Simulation summary

As measured, CsBr (Pm-3m) has a highest zone-centre phonon of 76.39 cm⁻¹ (measured phonon dispersion). CsCl-type CsBr (Pm-3m) was studied in RPBE (remark: without LO-TO splitting), where its top optical phonon equals 37 cm⁻¹.
In experiments on RbBr (Fm-3m), the highest zone-centre phonon is 88 cm⁻¹ (film, far-infrared transmission). Within optB86b-vdW, rock-salt RbBr (Fm-3m) (remark: without LO-TO splitting) is found to have a top optical phonon of 93 cm⁻¹.